Computed values

Al2Ga2GeSb2Te (space group C2, #5) | HSE06 | theoretical bandgap energy 1.27 eV
Ba2Ag2CoO2Se2 (space group I4/mmm, #139) | PBEsol | average volume per atom 19.0 Å³/atom [experiment: volume 19.85 Å³/atom (298 K, diffraction)]
HgZn4SSe4 (space group R3m, #160), under biaxial strain of +1% in the (10-10) plane, other dimensions fixed | HSE06 | ⟨dNN⟩ 2.469 Å | minimum first-shell distance around Se 2.477 Å | maximum first-shell bond length around selenium 2.649 Å
hR24-WB3 (space group R-3m, #166) | HSE06 | single-crystal elastic constant C33 499.1 GPa | single-crystal elastic constant C44 288.9 GPa | Poisson's ratio (Voigt–Reuss–Hill average) 0.169 | vL (polycrystal) 8.161 km/s | polycrystalline transverse sound velocity 5.153 km/s | ΘD (elastic) 809.5 K
Ta10NiPt (space group C2/m, #12) | r2SCAN | density 16.68 g/cm^3 | ⟨dNN⟩ 2.759 Å | a 6.657 Å | unit-cell parameter b 9.177 Å | c-axis length 6.924 Å | β (conventional cell) 103.7 °
Fe2Co2Ni3Pt (space group Fmmm) | PBEsol | E_mix (ref. FeCoNi2 and FeCoPt2, both P4/mmm) 5.396 meV per atom | Poisson's ratio (Voigt–Reuss–Hill average) 0.280 | vL (polycrystal) 5.951 km/s | polycrystalline transverse sound velocity 3.288 km/s | ΘD (elastic) 485.8 K
CaCu2Ge2 (space group I4/mmm, #139) | LAK | ΔHf -0.33 eV atom⁻¹
Zr2Sn2PtS10 (space group P-3m1, #164), at 1.5 gigapascals | r2SCAN+D3(BJ) | ΔV/V -4.069 %
Y2Rh4GaB3C2 (space group Amm2, #38) | r2SCAN (remark: doubtful: the cell and its end members may not have kept one structure) | E_mix (ref. YRh2B2C and YRh2Ga2C, both I4/mmm) 57.66 meV per atom
ZrGe2 (space group Fddd, #70) | HSE06 | min. optical phonon freq. at Γ (imag. as negative) 98.30 cm-1
SrCaNCl (space group P-6m2, #187) | r2SCAN (remark: without LO-TO splitting) | highest Γ-point phonon frequency 489 cm-1
MgIn2GeN4 (space group Pm, #6) | PBEsol | average volume per atom 13.7 Å³/atom
LiCuZnSnS2Se2 (space group P1, #1) | PBEsol | directionally averaged hole effective mass (harmonic mean) 0.318 m_0 | G_VRH 22.56 GPa | E_VRH 59.46 GPa | frequency of the highest optical mode at Γ in the computed cell 409.7 cm-1 | E_mix (ref. Cu2ZnSnS2Se2 and Li2ZnSnS2Se2, both C2) 1.435 meV per atom | Poisson's ratio (Voigt–Reuss–Hill average) 0.317
KLaS2 (space group R-3m, #166) | HSE06 | theoretical bandgap energy 3.53 eV [experiment: KLaS2 (R-3m): band gap 3.82 eV (doped, band edge in photoluminescence excitation)]
HfZrAg10 (space group I4/mmm, #139) | r2SCAN | DOS within ~0.4 eV of EF 0.499 states/eV per atom | frequency of the highest optical mode at Γ in the computed cell 204.7 cm-1 | E_mix (ref. ZrAg5 and HfAg5, both P4/mmm) 0.806 meV per atom
Ga2TaBiO8 (space group Cmmm, #65) | r2SCAN | min. optical phonon freq. at Γ (imag. as negative) 47.12 cm-1